DFT results

ordered MoSe1.5Te0.5 (No. 156), P3m1 order with 6% unlike pairs by SevenNet-0+D3(BJ) (machine-learned potential) -> volume per atom 21.2 Å³/atom
2H-Se2W, +1% uniaxial strain along [1-100] by PBE+D3(BJ) -> calculated minimum direct band gap 1.508 eV [experiment: unstrained Se2W (P63/mmc): smallest direct gap 1.69 eV (0 K, reflectance of the A exciton)]